DFT results

crystal & symmetry & case & measured & theory & remark & volume [Å³ per atom] \\
\hline
Ta3SiC4 & P-43m & - & - & CHGNet 0.3.0 (machine-learned potential) & - & 13.3 \\
InAgAu2 & P3m1 & - & - & SevenNet-l3i5 (machine-learned potential) & - & 19.5 \\
AgEuAs & P6_3/mmc & - & volume = 23.86 Å³/atom (diffraction) & PET-OMat-S (machine-learned potential) & - & 24.1 \\
GeO2 & Pccn & +4.5% biaxial strain in the (001) plane & unstrained GeO2 (P42/mnm): volume = 9.23 Å³/atom (diffraction) & rigid-ion Morse (force field) & - & 17.4 \\
W2Mo2Se3Te5 & Pm & +1.5% biaxial strain in the (001) plane & - & PBE+D3(BJ) & - & 23.4 \\
AlLaCaO4 & I4mm & - & - & r2SCAN+rVV10 & - & 12.0 \\
antifluorite Mg2Sn & Fm-3m & at 3 GPa & Mg2Sn (Fm-3m) at ambient pressure: volume = 25.73 Å³/atom (diffraction) & PBE+D3(BJ) & - & 23.7 \\
ordered In0.5Ga0.5Se & P3m1 & -3% uniaxial strain along [11-20] & - & PBEsol+D3(BJ) & - & 24.9 \\
ordered Si0.5Ge0.5 & P6_3/mmc & - & - & PET-OMat-S (machine-learned potential) & doubtful: it relaxed to a cell whose proportions differ from the given one's by over 8% & 18.4 \\
PbTeO3 & P21/m & +2% uniaxial strain along [010] & unstrained PbTeO3 (C2/c): volume = 17.46 Å³/atom (295 K, diffraction) & SevenNet-0 (machine-learned potential) & - & 18.1 \\
ferroelectric LiNbO3 & R3c & +1% uniaxial strain along [11-20] & unstrained LiNbO3 (R3c): volume = 10.63 Å³/atom (293 K, diffraction) & PET-MAD-S 1.6+D3(BJ) (machine-learned potential) & - & 10.4 \\
GaAu5 & R32 & +2% biaxial strain in the (11-20) plane & - & MACE-MPA-0 (machine-learned potential) & - & 18.0 \\
AlGa2InAs4 & Pm & - & - & DFT-LDA & - & 23.5 \\
Pb5Mg3O8 & Imm2 & - & - & vdW-DF-C09 & doubtful: it relaxed to a cell whose proportions differ from the given one's by over 8% & 18.0 \\
Ga2InN3 & Cm & Cm order with 44% unlike pairs & - & PET-OMAD-S (machine-learned potential) & - & 12.7 \\
CsCl-type AgMg & - & - & volume = 18.00 Å³/atom (diffraction) & r2SCAN meta-GGA & - & 18.0 \\